First-principles data

- Zr2TiSnTe8 [P2/m], sheet, 1 layer: r²SCAN+D3(BJ) mean distance to the closest neighbouring atom 2.836 Å, thickness between the outermost atoms 3.606 Å, unit-cell parameter a 6.907 Å, lattice constant b 7.989 Å
- tetragonal Mg2Pd3Pt9Sc2 [I4/mmm, No. 139]: DFT-r2SCAN DOS within ~0.4 eV of EF 0.760 states/eV per atom, ΔE_mix vs. P4/mmm MgScPd6 and P4/mmm MgScPt6 -2.984 meV atom⁻¹
- trigonal Cd2MgS6Zn3(10-10) surface [P31m, No. 157], film thickness 5.9 Å: AM05 computed band-gap energy 2.7 eV
- orthorhombic Ag2GeSSe2 [Cmc2_1, No. 36]: HISS computed min. direct gap 1.762 eV
- B-Nb2O5 [C2/c]: SevenNet-0+D3(BJ) (machine-learned potential) volume 12 Å³ per atom; vs observed: volume 11.91 Å³/atom (diffraction)
- rhombohedral MgS4TeZn4(11-20) surface [R3m, No. 160], film thickness 5.9 Å: DFT-HSE06 computed band-gap energy 3.1 eV
- orthorhombic ScSe5 [Cmcm, No. 63], 2D form, number of layers: 1: rVV10 (remark: doubtful) DOS within ~0.2 eV of EF 0.378 states/eV per atom
- hexagonal BiC2GeSc4 [P-6m2, No. 187], point defect V_Ge⁰, 32-atom supercell: DFT-PBEsol DOS within ~0.4 eV of EF 0.385 states/eV per atom
- orthorhombic AgAuBaF12 [Pmm2, No. 25]: HSE06+D3 volume 17 Å³ per atom
- Al2O3 [Cmc21]: DFT-PBEsol computed min. direct gap 4.159 eV; vs observed: Al2O3 (R-3c): band gap 8.8 eV
- tetragonal AlAs7Ga6 [I-4m2, No. 119], point defect P_As (site 4 of 4), on 1 of 14 sublattice sites: DFT-HSE06 substitution energy E_sub -0.1 eV
- MnFe2Ni5 [C2/m]: DFT-PBEsol DOS within ~0.4 eV of EF 1.026 states/eV per atom, spin polarization around the Fermi energy -26.01 %, maximum site-projected spin moment 3.040 μ_B
- AlInS3, point defect P_S (site 1 of 3) in a sheet, on 1 of 24 sublattice sites: HISS (remark: doubtful) electron affinity 5.1 eV
- trigonal Ba2H6Mg [P-3m1, No. 164]: PBE0 strong-absorption onset (α = 10 μm⁻¹) 4.958 eV, R(589 nm) 11.63 %, RI at 589 nm 2.035, k (589 nm) 0.000, RI at 193 nm 2.503, k (193 nm) 1.237
- ZrAu [P4/nmm], In substituting for Au, 1 in 16: DFT-PBEsol substitution energy E_sub 0.8 eV
- Pt2Pd4GeSi2 [P1], Cu substituting for Pt (3-fold site), 1 in 6: DFT-PBEsol DOS within ~0.4 eV of EF 0.178 states/eV per atom